Compound & Space group & Case & Functional & Remark & Result & lab value \\
\hline
K$_3$RbCl$_4$ & No. 65 & - & optB88-vdW & - & calculated E$_g$^dir 5.180 eV & - \\
SrLiBi & No. 194 & - & MACE-MPA-0+D3(BJ) (machine-learned potential) & - & VRH shear modulus G 28.14 GPa; Young's modulus E in the Hill approximation 66.56 GPa; C11 81.36 GPa; C12 13.34 GPa; C13 22.37 GPa; C33 44.18 GPa & - \\
Cs2NaInI4 & P2/m & - & r2SCANh & - & calculated band-gap energy 3.53 eV & - \\
TiO$_2$ (titanium dioxide) & No. 33 & uniaxial strain ∥ [010]: +2% & HISS & - & calculated E$_g$^dir 5.734 eV & unstrained TiO2 (anatase, I41/amd): smallest direct gap = 3.5 eV \\
LaRhAu$_2$ & No. 139 & - & PET-OMat-S (machine-learned potential) & - & heat of formation -0.61 eV/atom & - \\
Cs3KPt2H4 & P-4m2 & - & r²SCAN & - & average electron effective mass 0.75 m_0 & - \\
CsAuC2 & P4/mmm & - & PET-OMat-S (machine-learned potential) & without LO-TO splitting & highest phonon wavenumber at q = 0 (without LO–TO splitting) 1959 1/cm & highest zone-centre phonon = 1993 cm⁻¹ (powder, Raman) \\
orthorhombic antimony triselenide & - & - & HSE06+D3 & - & longest Se–neighbour distance in the first coordination sphere 2.783 angstrom & - \\
CaMg$_2$Sb$_2$O$_8$ & No. 147 & - & r2SCAN+rVV10 & - & average electron effective mass 0.46 m_0 & - \\
NbPtS$_2$Se$_2$ & No. 164 & - & rVV10 & - & volume per atom 21.5 Å3/atom & - \\
Cd$_2$Hg$_2$SSe$_2$Te & No. 5 & - & HISS+SOC & - & average electron effective mass 0.08 m_0 & - \\
GaBiS$_2$ & No. 13 & - & r2SCAN+rVV10 & - & electronic density of states near the Fermi level (within about 0.4 eV) 0.110 states/eV per atom & - \\
B$_6$C & No. 166 & - & rev-vdW-DF2 & - & heat of formation -0.06 eV/atom & - \\
Ba$_2$Au & No. 139 & - & r²SCAN & - & heat of formation -0.56 eV/atom & - \\
MoAl & No. 221 & - & HSE06 & - & electronic density of states near the Fermi level (within about 0.2 eV) 1.082 states/eV per atom; average Fermi velocity 5.419 10⁵ m/s & - \\
Hf$_2$InN & No. 160 & - & optB88-vdW & - & heat of formation -1.19 eV/atom & - \\